We ran HSE06 on TlScSe2 [#166] and found that its calculated E_g (direct) is 2.02 eV, its D_calc is 6.45 g/cm^3 and its energy relative to competing phases is -30 meV atom⁻¹.
When magnesium metagermanate [#161] is calculated with r2SCAN, the D_calc is 5.09 g/cm^3 and the cohesive energy per atom is 5.09 eV/atom. Measurements on MgGeO3 (ilmenite, R-3) find a density of 4.97 g/cm³.
We ran r2SCAN+D4 on Y2GeI2 [#166] and found that its D_calc is 5.08 g/cm^3 and its energy relative to competing phases is -58 meV atom⁻¹.
We ran r2SCAN+U on Sr2Mn2AsF5 [#107] and found that its D_calc is 4.39 g/cm^3.
When SnRuSe [#31] is calculated with r2SCAN, the shear modulus is 79.9 GPa and the Young modulus is 197 GPa.
We ran r2SCAN on NiCrOs2O8 [#65] and found that its D_calc is 8.36 g/cm^3, its cohesive energy per atom is 5.35 eV/atom and its D(E_F) is 0.23 per eV per atom.
When Li2Mn2Hg13O3 [P2/m] is calculated with r2SCAN, the D_calc is 11.02 g/cm^3, the cohesive energy per atom is 1.86 eV/atom and the D(E_F) is 0.26 per eV per atom.
We ran r2SCAN+U on TbMnWO6 [#14] (remark: 4f moments left out) and found that its maximum on-site magnetic moment is 3.24 μB, its net magnetization is 0.44 T and its lowest energy among non-FM spin configurations, referenced to FM is 1 meV per magnetic atom.
When S2O3Cl3 [P-1] is calculated with r2SCAN+D4, the D_calc is 2.20 g/cm^3 and the energy relative to competing phases is 134 meV atom⁻¹.
When Sr3NiCoO5 [C2/c] is calculated with r2SCAN+U, the maximum on-site magnetic moment is 2.44 μB, the net magnetization is 0.00 T and the lowest energy among non-FM spin configurations, referenced to FM is -2 meV per magnetic atom.
When SrCr2As2 [#139] is calculated with r2SCAN, the atomic volume is 21 Å3/atom.
When Sb2TeSe2 [#160] is calculated with HSE06, the calculated band gap E_g is 0.7 eV.
When disodium tetrahydrogen orthotellurate [#43] is calculated with r2SCAN+rVV10, the ΔH_f is -1.4 eV/atom.
When Zr2FeP2 [P63/mmc] is calculated with r2SCAN, the ΔH_f is -1.1 eV/atom.
We ran r2SCAN on Mn3PbBi2 [#194] and found that its D_calc is 9.18 g/cm^3, its energy relative to competing phases is 47 meV atom⁻¹, its cohesive energy per atom is 2.83 eV/atom and its D(E_F) is 0.32 per eV per atom.
We ran r2SCAN on NiMn2O4 [Fd-3m] and found that its D_calc is 5.30 g/cm^3, its energy relative to competing phases is 98 meV atom⁻¹, its cohesive energy per atom is 4.95 eV/atom and its D(E_F) is 0.38 per eV per atom.
When NpCoC2 [#129] is calculated with r2SCAN, the total magnetic moment per atom is 0.0 Bohr magnetons per atom.
We ran r2SCAN on Ti6Pd2Cd [#139] and found that its calculated band gap E_g is 0.0 eV.
We ran HSE06 on BaGeH3 [#12] and found that its calculated E_g (direct) is 1.76 eV, its D_calc is 4.02 g/cm^3 and its energy relative to competing phases is 14 meV atom⁻¹.
When Li7CuF9 [Fmm2] is calculated with r2SCAN, the maximum on-site magnetic moment is 0.74 μB, the net magnetization is 0.00 T and the lowest energy among non-FM spin configurations, referenced to FM is -8 meV per magnetic atom.
When Sr3Cr4O7 [#65] is calculated with r2SCAN+U, the calculated E_g (direct) is 1.31 eV.
When Li2BiO2I [#38] is calculated with r2SCAN+rVV10, the atomic volume is 18 Å3/atom.
We ran PBEsol on Li2GeO3 [P21/c] and found that its calculated band gap E_g is 3.6 eV. In experiments on Li2GeO3 (Cmc21), the optical gap is 6.0 eV.
We ran r2SCAN+rVV10 on CuMgNi3O5 [C2/m] and found that its atomic volume is 9 Å3/atom.